MACE-MPA-0 (machine-learned potential) gives RhCo2Sn in P4/mmm a volume of 14.0 Å³ per atom. GGA-PBEsol gives orthorhombic ordered AlP0.5As0.5 in Pmc21 (uniaxially strained by +0.5% along [100]) a volume of 21.7 Å³ per atom. PET-OMAD-S (machine-learned potential) gives tetragonal RuTi2 in I4/mmm a volume of 14.8 Å³ per atom. r2SCAN+D3(BJ) gives orthorhombic PdNO2Cl6 in Cmmm (P = 1.5 GPa) a volume of 20.3 Å³ per atom. PET-OMat-S (machine-learned potential) predicts that Ca3SnPb2Te6 in C2/m has a volume of 33.8 Å³ per atom. r²SCAN gives rhombohedral PbNa2GeBr6 in R3 (P = 3 GPa) a volume of 28.3 Å³ per atom. GGA-PBEsol predicts that tetragonal Zn2MgO3 in I-4m2 (P = 4 GPa) has a volume of 11.5 Å³ per atom. r2SCAN+D3(BJ) gives trigonal SnTaS3Se in P3m1 a volume of 21.6 Å³ per atom. HSE gives rhombohedral Cu3AsSe3S in R3m (P = 2 GPa) a volume of 20.2 Å³ per atom. HISS predicts that orthorhombic MoNb4Si in Cmmm has a volume of 16.6 Å³ per atom. DFT-LDA predicts that monoclinic CdZn2PbSe2Te2 in Cm has a volume of 26.5 Å³ per atom. HSEsol predicts that orthorhombic yttrium tantalate (YTaO4) in Cmc21 has a volume of 12.8 Å³ per atom. As measured, YTaO4 (P2/c) has a volume of 12.22 Å³/atom (diffraction). SevenNet-l3i5 (machine-learned potential) predicts that KLuTe2 in R-3m has a volume of 35.2 Å³ per atom. HSE predicts that α-NiS in P63/mmc has a volume of 13.0 Å³ per atom. In experiments on NiS (P63/mmc), the volume is 13.71 Å³/atom (300 K, diffraction). HSE predicts that hexagonal Ga2C in P63/mmc has a volume of 13.7 Å³ per atom. HSE gives hexagonal titanium mononitride (TiN) in P63/mmc a volume of 9.7 Å³ per atom. When TiN (Fm-3m) is measured, the volume is 9.49 Å³/atom (diffraction). r2SCAN-L predicts that monoclinic ordered Ga0.25Al0.75P0.75Sb0.25 in Cm (uniaxially strained by -1% along [010]) has a volume of 22.2 Å³ per atom. GGA-PBEsol gives tetragonal K2Fr2OCl2 in I4/mmm a volume of 33.3 Å³ per atom. r²SCAN predicts that YBiO2S in P3m1 has a volume of 17.5 Å³ per atom. r²SCAN gives Zr6Zn4InSn in I4/mmm a volume of 19.5 Å³ per atom. r²SCAN predicts that InB3P4 in R3m (at 10 GPa) has a volume of 13.3 Å³ per atom. r²SCAN gives cubic Ni7Ge in Fm-3m (+2.4% (001) biaxial strain) a volume of 11.0 Å³ per atom. rVV10 predicts that monoclinic Lu2LaF3At6 in Cm has a volume of 30.6 Å³ per atom. GGA-PBEsol predicts that rock-salt gallium(III) arsenide has a volume of 18.7 Å³ per atom. When GaAs (F-43m) is measured, the volume is 22.59 Å³/atom (diffraction).